| Formula | Space group | Case | lab value | Functional | Remark | Result |
|---|---|---|---|---|---|---|
| PbAl2SnO6 | P4/mmm, #123 | at 1.5 GPa | - | DFT-PBEsol | doubtful | density of states within about 0.2 eV of the Fermi level 0.194 states/eV per atom |
| TiRhPdSn | F-43m, #216 | at 15 GPa | - | LAK | - | density of states within about 0.2 eV of the Fermi level 0.725 states/eV per atom; mean Fermi velocity 2.911 10⁵ m/s |
| GaGe2SbTe5 | P3m1, #156 | - | - | DFT (LDA) | - | density of states within about 0.2 eV of the Fermi level 0.294 states/eV per atom |
| Cu3PSb | P3m1, #156 | at 2 GPa | - | DFT-PBE | - | density of states within about 0.2 eV of the Fermi level 0.517 states/eV per atom |
| WNb2CN2 | C2, #5 | - | - | rSCAN | - | density of states within about 0.2 eV of the Fermi level 0.096 states/eV per atom |
| ScIn2P2As | P-6m2, #187 | at 1.5 GPa | - | optB88-vdW | - | density of states within about 0.2 eV of the Fermi level 0.154 states/eV per atom |
| CdSnN2 | R3m | - | - | DFT (r2SCAN) | - | density of states within about 0.2 eV of the Fermi level 0.124 states/eV per atom |
| LuGaSn | Imma | at 3 GPa | - | DFT-PBE | - | density of states within about 0.2 eV of the Fermi level 0.454 states/eV per atom |
| Au7Cu | C2/m, #12 | +2% biaxial strain in the (100) plane | - | DFT-PBEsol | doubtful: the k-mesh, or the interpolation on it, may be too coarse | density of states within about 0.2 eV of the Fermi level 0.275 states/eV per atom |
| ordered Hf0.5Ti0.5VSi2 | Pmmm, #47 | - | - | DFT (r2SCAN) | - | density of states within about 0.2 eV of the Fermi level 0.520 states/eV per atom |
| Ti2NiCu | P21/m, #11 | +1.5% uniaxial strain along [001] | - | DFT (LDA) | - | density of states within about 0.2 eV of the Fermi level 0.662 states/eV per atom; energy relative to the unstrained cell 1.635 meV/atom; uniaxial stress, positive in tension 2.616 GPa |
| fcc Ir | Fm-3m, #225 | at 4.5 GPa | Ir (Fm-3m): product of resistivity and mean free path 3.8 10⁻¹⁶ Ω m² (film, 295 K, by Fuchs' model, Fuchs-Sondheimer fit of resistivity against thickness) | revTPSS | - | density of states within about 0.2 eV of the Fermi level 0.895 states/eV per atom; mean Fermi velocity 8.007 10⁵ m/s; Drude plasma energy (mean over directions) 10.78 eV; resistivity times mean free path, ρλ (mean over directions) 3.679 10⁻¹⁶ Ω m² |
| Pd3IrPt2Ge3 | Pm, #6 | +3% biaxial strain in the (010) plane | - | r2SCAN+rVV10 | - | density of states within about 0.2 eV of the Fermi level 0.352 states/eV per atom |
| Ta2NbN3 | Cm, #8 | -2.4% biaxial strain in the (001) plane | - | DFT-PBE | doubtful | density of states within about 0.2 eV of the Fermi level 0.051 states/eV per atom |
| GeSn2C3 | P3m1, #156 | - | - | rev-vdW-DF2 | - | density of states within about 0.2 eV of the Fermi level 0.254 states/eV per atom |
| ordered W0.375Mo0.625 | Cmm2, #35 | +1.2% uniaxial strain along [100] | - | DFT (r2SCAN) | - | density of states within about 0.2 eV of the Fermi level 0.543 states/eV per atom; energy relative to the unstrained cell 2.384 meV/atom; uniaxial stress, positive in tension 4.508 GPa |
| Ti2SiGe | Pmmm | -1.2% biaxial strain in the (100) plane | - | DFT-PBE | - | density of states within about 0.2 eV of the Fermi level 0.601 states/eV per atom; energy relative to the unstrained cell 2.595 meV/atom; mean in-plane stress, positive in tension -2.293 GPa |
| TlGaSb2 | P4/mmm, #123 | - | - | SCAN | doubtful: the k-mesh, or the interpolation on it, may be too coarse | density of states within about 0.2 eV of the Fermi level 0.394 states/eV per atom; mean Fermi velocity 7.470 10⁵ m/s |
| Si-II | - | - | - | DFT-PBEsol | - | density of states within about 0.2 eV of the Fermi level 0.352 states/eV per atom; mean Fermi velocity 12.63 10⁵ m/s |
| NbWS2Se2 | P3m1 | - | - | MS2 | - | density of states within about 0.2 eV of the Fermi level 0.450 states/eV per atom |
| Cr2Cu2C | P4/mmm, #123 | - | - | DFT (LDA) | not the ground state; doubtful | density of states within about 0.2 eV of the Fermi level 0.587 states/eV per atom; spin polarisation near the Fermi level -20.95 %; largest spin moment on one atom 3.118 μB |
| TiPtAl2 | Fm-3m | +1% uniaxial strain along [110] | - | WC | - | density of states within about 0.2 eV of the Fermi level 0.699 states/eV per atom; mean Fermi velocity 2.812 10⁵ m/s; spin polarisation near the Fermi level 62.73 %; largest spin moment on one atom 1.430 μB |
| InGaTe3 | R32, #155 | - | - | DFT-PBE | doubtful | density of states within about 0.2 eV of the Fermi level 0.082 states/eV per atom |
| ordered Sn0.125Si0.375Ge0.5 | P3m1, #156 | +1% biaxial strain in the (11-20) plane, other dimensions held | - | DFT-PBE | - | density of states within about 0.2 eV of the Fermi level 0.028 states/eV per atom |